When Cd2 S3 Zn1 in P3m1 is calculated with PBE+D3, the average volume per atom is 23 Å³/atom.

In experiments on PbTiO3 (P4mm) at ambient pressure, the volume is 12.68 Å³/atom (298 K, diffraction). We ran PET-OMAD-S (machine-learned potential) on tetragonal PbTiO3 (at 10 GPa) and found that its average volume per atom is 12 Å³/atom.

We ran LDA (VWN) on WC-type MoP and found that its N(E) within ~0.2 eV of EF is 0.385 states/eV per atom, its average Fermi velocity is 6.297 10⁵ m/s, its Drude plasma energy ħω_p averaged over directions is 5.545 eV, its intraband plasma energy for polarisation parallel to the basal plane is 5.246 eV, its free-carrier plasma energy in the c direction is 6.099 eV and its ρ0λ averaged over transport directions is 11.04 10⁻¹⁶ Ω m².

Experimentally, ZrB2 (P6/mmm) at ambient pressure has a C44 of 247.5 GPa (single crystal, 300 K), a Poisson's ratio of 0.11 (polycrystal) and a Debye temperature of 585 K. Experimentally, ZrB2 (hexagonal, P6/mmm) at ambient pressure has a C33 of 436 GPa. When AlB2-type ZrB2 in P6/mmm (at 10 GPa) is calculated with DFT (LDA), the C33 is 527.8 GPa, the C44 is 305.9 GPa, the VRH Poisson's ratio is 0.150, the polycrystalline longitudinal elastic wave velocity vl is 10.07 km s⁻¹, the transverse elastic wave velocity in the polycrystal is 6.463 km s⁻¹ and the θD^el is 996.0 K.

Experiment gives unstrained C (graphite, hP4, P63/mmc) a = 2.461, c = 6.709 Å (298 K). Experiment gives unstrained C (pyrolytic graphite, P63/mmc) a density of 2.3 g/cm³. When graphite (C) in P63/mmc (+2.4% biaxial strain in the (0001) plane) is calculated with rev-vdW-DF2, the lattice parameter along the a axis is 2.524 Å, the lattice parameter c is 6.630 Å, the density is 2.180 g/cc, the average nearest-neighbor distance ⟨dNN⟩ is 1.457 Å, the minimum distance from C to its nearest neighbors is 1.457 Å and the distance from carbon to the furthest atom in its first coordination sphere is 1.457 Å.

We ran DFT-PBEsol on B2 Ga1 N2 P1 in I-4m2 (+2.4% biaxial strain in the (001) plane) and found that its polycrystalline longitudinal elastic wave velocity vl is 9.618 km s⁻¹, its transverse elastic wave velocity in the polycrystal is 5.989 km s⁻¹ and its θD^el is 916.6 K.

We ran PBEsol on HSE06 bands with spin–orbit coupling on Al1 B2 N3 in I-4m2 and found that its μh in the basal plane at room temperature is 87.57 cm2/V·s, its mobility of holes in the c direction at room temperature is 66.45 cm2/V·s, its average hole mobility in the strained plane at room temperature is 87.57 cm2/V·s and its p-type carrier mobility at room temperature, perpendicular to the plane of applied strain is 66.45 cm2/V·s.

Experimentally, ZnSe (F-43m) has an electron mobility of 0.054 m²/(V s) (300 K, Hall mobility, highest value) and a hole mobility of 28 cm²/(V s) (zincblende, 300 K, intrinsic). When zinc-blende ZnSe in F-43m is calculated with PBEsol on HSE06 bands with spin–orbit coupling, the directionally averaged electron mobility at room temperature is 795.8 cm2/V·s and the p-type carrier mobility at room temperature (orientational average) is 77.33 cm2/V·s.

Measurements on HfN (Fm-3m) find a plasma energy of 7.3 eV (film, 295 K, Drude-Lorentz fit to published optical spectra). When rock-salt HfN in Fm-3m (+1.6% uniaxial strain along [110]) is calculated with DFT (r2SCAN), the N(E) within ~0.2 eV of EF is 0.298 states/eV per atom, the average Fermi velocity is 11.02 10⁵ m/s, the Drude plasma energy ħω_p averaged over directions is 9.258 eV, the ρ0λ averaged over transport directions is 6.622 10⁻¹⁶ Ω m², the strain-induced change in total energy is 3.426 meV atom⁻¹ and the uniaxial tensile stress (negative in compression) is 5.730 GPa.

When Na2HgSe2 in I4/mmm is calculated with SevenNet-0 (machine-learned potential), the formation energy from the elements is -0.8 eV/atom.

When Mo1 W2 in I4/mmm (on the lattice of NbW2) is calculated with DFT (LDA), the N(E) within ~0.2 eV of EF is 0.523 states/eV per atom, the average Fermi velocity is 7.150 10⁵ m/s, the Voigt–Reuss–Hill shear modulus is 131.2 GPa, the Hill-averaged Young's modulus is 339.1 GPa, the C11 is 479.4 GPa and the C12 is 171.0 GPa.

When Cs1 O1 in P63/mmc is calculated with DFT-PBEsol, the calculated energy band gap is 1.9 eV.

When zinc-blende SiGe (-2.4% biaxial strain in the (001) plane, other dimensions held) is calculated with DFT (LDA), the strain-induced change in total energy is 15.41 meV atom⁻¹ and the average of the two in-plane principal stresses (tension taken as positive) is -5.147 GPa.

When N3 Sc2 Y1 in I4/mmm is calculated with PET-OMAD-S (machine-learned potential), the C44 is 143.0 GPa, the VRH Poisson's ratio is 0.185, the polycrystalline longitudinal elastic wave velocity vl is 8.700 km s⁻¹, the transverse elastic wave velocity in the polycrystal is 5.410 km s⁻¹ and the θD^el is 769.4 K.

When Ta1 Ti1 W2 in P4/mmm is calculated with PET-OMAD-S (machine-learned potential), the C44 is 43.94 GPa, the VRH Poisson's ratio is 0.403, the polycrystalline longitudinal elastic wave velocity vl is 4.125 km s⁻¹, the transverse elastic wave velocity in the polycrystal is 1.663 km s⁻¹ and the θD^el is 222.2 K.

When rock-salt ZrN in Fm-3m (+3.6% biaxial strain in the (001) plane) is calculated with DFT-PBE, the ab-plane ρ × λ is 7.266 10⁻¹⁶ Ω m², the bulk resistivity × MFP, c direction is 6.521 10⁻¹⁶ Ω m², the strain-induced change in total energy is 48.63 meV atom⁻¹ and the average of the two in-plane principal stresses (tension taken as positive) is 16.63 GPa.

We ran DFT (r2SCAN) on As1 Mg1 Na1 in P4/nmm and found that its calculated energy band gap is 1.7 eV.

When Pt1 Ru5 in R32 is calculated with SevenNet-l3i5 (machine-learned potential), the formation energy from the elements is 0.0 eV/atom.

We ran PET-OMAD-S (machine-learned potential) on RhAl in P3m1 and found that its average volume per atom is 14 Å³/atom.

We ran PET-OMAD-S (machine-learned potential) on In3P2Sb in I-4m2 and found that its C44 is 31.37 GPa, its VRH Poisson's ratio is 0.312, its empirically estimated Vickers hardness is 3.520 GPa, its polycrystalline longitudinal elastic wave velocity vl is 4.060 km s⁻¹, its transverse elastic wave velocity in the polycrystal is 2.121 km s⁻¹ and its θD^el is 232.1 K.

As measured, CaSi2 (R-3m) has a resistivity of 33.2 μΩ cm (3-layer polytype, polycrystal, 273 K). We ran DFT-PBEsol on 3R-CaSi2 in R-3m and found that its intrinsic resistivity at 300 K is 35 μΩ·cm.

We ran DFT (r2SCAN) on BaSr2Hg3 in P-3m1 (remark: doubtful: it includes the strain energy of another functional's geometry) and found that its formation energy from the elements is -0.6 eV/atom.

When cubic Li2S (at 20 GPa) is calculated with GW (G0W0@PBE), the calculated energy band gap is 4.6 eV.

When Cd1 Se2 Zn1 in P-4m2 is calculated with r2SCAN+SOC (remark: doubtful: it includes the strain energy of another functional's geometry), the formation energy from the elements is -0.8 eV/atom.

We ran DFT (LDA) on LiRuGa2 in Fm-3m and found that its N(E) within ~0.2 eV of EF is 0.406 states/eV per atom, its average Fermi velocity is 7.283 10⁵ m/s, its Voigt–Reuss–Hill shear modulus is 47.74 GPa, its Hill-averaged Young's modulus is 128.5 GPa, its C11 is 158.4 GPa and its C12 is 128.6 GPa.

When L12 Pt3Zn is calculated with DFT-PBE, the formation energy from the elements is -0.3 eV/atom.

When Si1 Sn1 in P-6m2 (-1.6% biaxial strain in the (0001) plane) is calculated with DFT-PBEsol, the C44 is 26.96 GPa, the strain-induced change in total energy is 6.749 meV atom⁻¹, the average of the two in-plane principal stresses (tension taken as positive) is -2.508 GPa, the VRH Poisson's ratio is 0.279, the polycrystalline longitudinal elastic wave velocity vl is 5.001 km s⁻¹ and the transverse elastic wave velocity in the polycrystal is 2.770 km s⁻¹.

We ran DFT (LDA) on D022 VAl3 in I4/mmm (+3% uniaxial strain along [110]) (remark: doubtful) and found that its N(E) within ~0.2 eV of EF is 0.204 states/eV per atom.

We ran PET-OMAD-S (machine-learned potential) on SiC in P-6m2 and found that its energy relative to zinc blende is 1300 meV atom⁻¹.

When C3 Nb1 Ta2 in I4/mmm is calculated with DFT (r2SCAN), the ab-plane ρ × λ is 6.871 10⁻¹⁶ Ω m², the bulk resistivity × MFP, c direction is 21.65 10⁻¹⁶ Ω m², the VRH Poisson's ratio is 0.211, the polycrystalline longitudinal elastic wave velocity vl is 7.268 km s⁻¹, the transverse elastic wave velocity in the polycrystal is 4.397 km s⁻¹ and the θD^el is 647.5 K.

We ran DFT-PBEsol on Al1 Ga1 N2 in P4/mmm (+1.2% biaxial strain in the (001) plane) and found that its relative change in the (001) interplanar spacing is -0.994 %.

We ran DFT (r2SCAN) on TaWAl4 in P4/mmm (remark: doubtful: the cell is unstable against strain in DFT) and found that its C11 is 115.0 GPa, its C12 is 212.6 GPa, its C13 is 120.2 GPa, its C33 is 217.6 GPa and its C44 is 138.8 GPa.